DFT results

Calculations on tetragonal MgGa₂ (I4/mmm) with PBEsol yield a calculated band-gap energy of 0.00 eV. With HSE06, we obtain for orthorhombic La₂YMn₄Sn₄ (Immm) (pressure: 4 GPa) (remark: not the ground state) a calculated band-gap energy of 0.00 eV. With PBEsol, we obtain for tetragonal MoPd₇ (I4/mmm) ((100) biaxial strain, ε_∥ = -2.25%, ε_⊥ = 0) a calculated band-gap energy of 0.00 eV. With HSE06, we obtain for trigonal Ca₃In₃Sn₂VO₁₄ (P321) a calculated band-gap energy of 3.04 eV. With vdW-DF-cx, we obtain for orthorhombic VWMo₂Se₈ (Imm2) a calculated band-gap energy of 0.00 eV. Calculations on tetragonal YLi₂Sn₂ (P4/nmm) with HSE06 yield a calculated band-gap energy of 0.00 eV. With LDA, we obtain for orthorhombic CdO (Pnma) (in the unit cell of HgO) a calculated band-gap energy of 0.00 eV. Experimentally, unstrained CdO (Fm-3m) has an optical gap of 2.5 eV (direct). Calculations on orthorhombic SrMg₂O₃ (Immm) with TM yield a calculated band-gap energy of 3.35 eV. With PBE0-1/3, we obtain for H4CoO2F2 (C2/m) a calculated band-gap energy of 7.30 eV. Calculations on GaSnBi (I4mm) (-1% biaxial strain in the (100) plane) with HSE06 yield a calculated band-gap energy of 0.00 eV. With PBEsol, we obtain for tetragonal YZn₂Sn₂ (P4/nmm) a calculated band-gap energy of 0.00 eV. With DD-r2SCANH, we obtain for rhombohedral SnAt₂ (R3̄m) (in the unit cell of PbAt₂) a calculated band-gap energy of 1.93 eV. Calculations on hexagonal Mg₄Pd₂GaAl (P6̄m2) with r2SCAN+rVV10 yield a calculated band-gap energy of 0.00 eV. Calculations on hexagonal Ti₄CdSiC₂ (P6̄m2) with HSE06 yield a calculated band-gap energy of 0.00 eV. Calculations on CrB-type ScSi (Cmcm) ((100)-plane biaxial strain: +1%) with HSE12s yield a calculated band-gap energy of 0.00 eV. Experimentally, unstrained ScSi (Cmcm) has a band gap of 0 eV (metallic, no gap). Calculations on rhombohedral Mg₃Y₄Sn (R3̄m) with N12-SX yield a calculated band-gap energy of 0.00 eV. With HISS, we obtain for rhombohedral Pd₆Cd (R3̄) (in the unit cell of Pd₆In) a calculated band-gap energy of 0.00 eV. With r2SCAN, we obtain for rhombohedral Ta₃WB₃ (R3m) (in the unit cell of Ta₃WC₃) a calculated band-gap energy of 0.00 eV. Calculations on Y4Co4Ga (C2/m) with HSE03 (remark: doubtful: it relaxed to a cell whose proportions differ from the given one's by over 8%) yield a calculated band-gap energy of 0.00 eV. With HSE06, we obtain for Y2Sc2BiSe3 (Cmmm) a calculated band-gap energy of 0.00 eV. Calculations on Hg2Ge2PAs3 (C2) (C2 order with 42% unlike pairs) with LDA yield a calculated band-gap energy of 0.00 eV. With HISS+SOC, we obtain for PdAu6In (I4/mmm) a calculated band-gap energy of 0.00 eV. With LDA, we obtain for tetragonal Ca₂PbO₄ (I4/mmm) a calculated band-gap energy of 1.56 eV. In experiments on Ca2PbO4 (orthorhombic, Pbam), the band gap is 2.94 eV (powder). With DD-RSH-CAM, we obtain for orthorhombic C₆H₁₁AuCl₂S₃ (P2₁2₁2₁) (+1% axial strain in the [001] direction) a calculated band-gap energy of 6.31 eV.